Q: What does HSE06 give for PdCu$_{5}$Sn$_{2}$ in Pmm2?
A: The calculated band gap is 0.00 eV.

Q: What does HSE06 give for MgHg$_{2}$Zn$_{3}$Te$_{6}$ in Pmm2 (P = 4 GPa)?
A: The calculated band gap is 1.61 eV.

Task: estimate the GW (G0W0 from r2SCAN) result for Cs$_{4}$AuH$_{3}$ in Fmmm (Fmm2 site ordering).
Answer: calculated band gap 3.69 eV

Task: estimate the GGA-PBEsol result for Ag2ZrWO6 in R3.
Answer: calculated band gap 2.02 eV

Task: estimate the HSE06 result for MgY$_{2}$Zn$_{2}$Cd$_{2}$ in P-1.
Answer: calculated band gap 0.00 eV

Task: estimate the r2SCAN+rVV10 result for Cs2CoSeSF in Cm (-1% uniaxial strain along [11-20]).
Answer: calculated band gap 1.23 eV

Q: What does r²SCAN give for Ti$_{3}$Ru$_{4}$Ni$_{2}$Al$_{3}$ in P-3m1?
A: The calculated band gap is 0.00 eV.

Task: estimate the PBE0 result for CuAg$_{3}$Cd$_{2}$Ge$_{2}$S$_{2}$Te$_{6}$ in P1 (P = 8 GPa).
Answer: calculated band gap 1.86 eV

Task: estimate the optB86b-vdW+SOC result for Pt$_{4}$NiAg in P4/mmm (collinear AFM, moments changing sign from one (110) plane to the next).
Answer: calculated band gap 0.00 eV

Q: What does HSE06 give for CaCoF$_{5}$ in C2/m?
A: The calculated band gap is 4.42 eV.

Task: estimate the HSE06 result for NaSrHgBi in F-43m ((001) plane strained biaxially by -1.5%).
Answer: calculated band gap 0.60 eV

Task: estimate the HSE06 result for Cd$_{2}$Sn$_{2}$ZnSe$_{5}$ in R3m (P = 3 GPa).
Answer: calculated band gap 0.00 eV

Task: estimate the HSE06 result for wurtz-stannite Cu$_{2}$FeSiS$_{4}$ (two-up, two-down spin sequence).
Answer: calculated band gap 2.28 eV

Q: What does GGA-PBEsol give for orthorhombic IrNiPd4 in Amm2 (under biaxial strain of -1.5% in the (001) plane)?
A: The calculated band gap is 0.00 eV.

Q: What does HSE06 give for ZnSnGePAs in P1?
A: The calculated band gap is 0.43 eV.

In the lab, InSe (P63/mmc) at ambient pressure shows a band gap of 1.34 eV (12 K, photoluminescence).
Q: What does evGW0@PBEsol give for β-InSe in P6$_{3}$/mmc (P = 2 GPa)?
A: The calculated band gap is 1.23 eV.

Q: What does DSH give for KScO$_{2}$ in P6$_{3}$/mmc (P = 10 GPa)?
A: The calculated band gap is 7.20 eV.

Task: estimate the sX-LDA result for ScTaNb in P3m1.
Answer: calculated band gap 0.00 eV

Measurements on unstrained TaB2 (P6/mmm) find a band gap of 0 eV (metallic, no gap).
Q: What does HSE06 give for hexagonal TaB$_{2}$ (uniaxial strain ε = -0.5% along [0001])?
A: The calculated band gap is 0.00 eV.

Q: What does LDA give for Ag3SO4F in P-43m?
A: The calculated band gap is 0.54 eV.

Task: estimate the HSE06 result for MoSbBi in C2/m.
Answer: calculated band gap 0.00 eV

Task: estimate the HSE06 result for Al$_{5}$NPAs$_{3}$ in R3m (P = 6 GPa).
Answer: calculated band gap 0.71 eV

Task: estimate the PBEsol+DMFT result for Fe$_{6}$BN$_{2}$ in P-31m (P = 15 GPa).
Answer: calculated band gap 0.00 eV

Q: What does HSE06 give for MgTiRh4Zn2 in P4/mmm (+3.6% shear strain between [100] and [001])?
A: The calculated band gap is 0.00 eV.